Formula & Symmetry & Functional & Remark & Result & expt. \\
\hline
Sc$_2$TiO$_5$ & Cmc2$_1$, No. 36 & GW (G₀W₀@r2SCAN) & - & computed least direct gap 5.56 eV; quasiparticle weight at valence top 0.76; quasiparticle weight at conduction bottom 0.74 & - \\
CuMn$_2$GeS$_4$ & I$\bar{4}$2m, No. 121 & HSE06 & - & computed least direct gap 1.01 eV & - \\
Gd2S3-type Sc$_2$O$_3$ & Pnma, No. 62 & GW (G₀W₀@r2SCAN) & - & computed least direct gap 4.54 eV; quasiparticle weight at valence top 0.76; quasiparticle weight at conduction bottom 0.80 & Sc2O3 (cubic, Ia-3): band gap 6.0 eV \\
C11H15CuN3O5 & P-1 & HSE06 & - & computed least direct gap 3.44 eV & - \\
RbLu$_2$CuSeS$_3$ & Cmcm, No. 63 & HSE06 & - & computed least direct gap 1.95 eV; computed band gap with spin-orbit coupling 1.81 eV & - \\
FrK$_2$At$_3$ & P$\bar{3}$m1, No. 164 & r2SCAN+rVV10 & - & computed least direct gap 3.36 eV; computed band gap with spin-orbit coupling 2.53 eV; computed least direct gap with spin-orbit coupling 2.53 eV & - \\
LiTiF5 & C2/c & HSE06 & - & computed least direct gap 6.41 eV; computed band gap with spin-orbit coupling 6.37 eV & - \\
Zn-kapellasite (Cu$_3$Zn(OH)$_6$Cl$_2$) & - & r2SCAN+rVV10 & - & computed least direct gap 1.50 eV & - \\
C14H8Mn2N12W & P-1 & HSE06 & - & computed least direct gap 3.13 eV; computed band gap with spin-orbit coupling 3.07 eV & - \\
Tl$_3$Ca$_2$TaS$_6$ & C2/m, No. 12 & HSE06 & - & computed least direct gap 1.52 eV; computed band gap with spin-orbit coupling 1.10 eV; computed least direct gap with spin-orbit coupling 1.35 eV & - \\
NaLiGeF$_6$ & P312, No. 149 & HSE06 & - & computed least direct gap 9.04 eV; computed band gap with spin-orbit coupling 8.89 eV & - \\
Tl$_2$Pb$_3$HgCl$_8$ & R3m, No. 160 & r2SCAN+rVV10 & - & computed least direct gap 2.70 eV; computed band gap with spin-orbit coupling 2.06 eV & - \\
Cs2CdSn & Cmcm & HSE06 & - & computed least direct gap 0.63 eV; computed band gap with spin-orbit coupling 0.64 eV; computed least direct gap with spin-orbit coupling 0.64 eV & - \\
Gd$_5$As$_2$O$_{10}$Br & C2/m, No. 12 & HSE06 & - & computed least direct gap 4.30 eV & - \\
Zn$_3$V$_2$O$_8$ & C2/c, No. 15 & r²SCAN & - & computed least direct gap 3.33 eV & Zn3V2O8 (Cmce): band gap 2.96 eV (powder, UV-vis absorption edge with integrating sphere) \\
SrBi2ScO6 & R3 & HSE06 & - & computed least direct gap 0.82 eV & - \\
Ag$_2$Rh$_3$O$_8$ & C2/m, No. 12 & HSE06 & - & computed least direct gap 0.16 eV & - \\
Cs$_3$SbSe$_3$ & P2$_1$3, No. 198 & HSE06 & - & computed least direct gap 3.09 eV; computed band gap with spin-orbit coupling 3.00 eV; computed least direct gap with spin-orbit coupling 3.02 eV & - \\
triclinic US4I & P-1 & HSE06 & - & computed least direct gap 0.16 eV & - \\
Cs$_2$MgHF$_3$ & Immm, No. 71 & HSE06 & - & computed least direct gap 6.32 eV; computed band gap with spin-orbit coupling 5.74 eV & - \\
Gd$_2$UO$_6$ & Immm, No. 71 & HSE06 & - & computed least direct gap 3.12 eV; computed band gap with spin-orbit coupling 2.94 eV & - \\
Na$_2$La$_2$PaSe$_6$ & C2/m, No. 12 & r2SCAN+rVV10 & - & computed least direct gap 0.80 eV; computed band gap with spin-orbit coupling 0.64 eV & - \\
Rb$_2$CoMnS$_4$ & Fddd, No. 70 & HSE06 & - & computed least direct gap 0.87 eV & - \\
Sr2Pb2DyCu3O8 & P4/mmm & HSE06 & 4f levels left out & computed least direct gap 2.21 eV & - \\